Computed values

r2SCAN+rVV10 predicts that UO2(C2O4)·3H2O in P2_1/c, no. 14 has a V/N of 11.6 A^3/atom. When it is measured, the volume is 12.18 Å³/atom (diffraction).
r2SCAN gives U4RuPt in P1, no. 1 a V/N of 19.7 A^3/atom.
r2SCAN predicts that Hf5ZrRu6 in Cmmm, no. 65 has a V/N of 16.9 A^3/atom.
r2SCAN predicts that HgZn(SeCN)4 in I-4 has a V/N of 22.3 A^3/atom. Experimentally, it has a volume of 21.32 Å³/atom (293 K, diffraction).
r2SCAN predicts that La5Ni2Ge in I4/mcm has a V/N of 26.6 A^3/atom.
r2SCAN predicts that CaYGa2 in Fm-3m, no. 225 has a V/N of 23.3 A^3/atom.
r2SCAN gives InGaSn3 in P21/m a V/N of 26.8 A^3/atom.
r2SCAN+U predicts that TlNpO2(CO3) in P6_3/mmc, no. 194 has a V/N of 15.3 A^3/atom.
r2SCAN gives Cr3Rh3Ir2 in Immm, no. 71 a V/N of 13.7 A^3/atom.
r2SCAN predicts that SrLaCuOsO6 in P1, no. 1 has a V/N of 12.4 A^3/atom.
r2SCAN+rVV10 predicts that Tl2BaUCl8 in Pmmm, no. 47 has a V/N of 30.2 A^3/atom.
r2SCAN+rVV10 gives CdTl2SnPo4 in I-42m, no. 121 a V/N of 34.3 A^3/atom.